When ScIn4N5 (space group I-4m2) is calculated with MACE-MPA-0 (machine-learned potential), the volume is 15.9 Å³ per atom.
When TiHg (space group P4/mmm, #123) is calculated with MACE-MPA-0 (machine-learned potential), the volume is 18.8 Å³ per atom. Measurements on it find a volume of 18.29 Å³/atom (diffraction).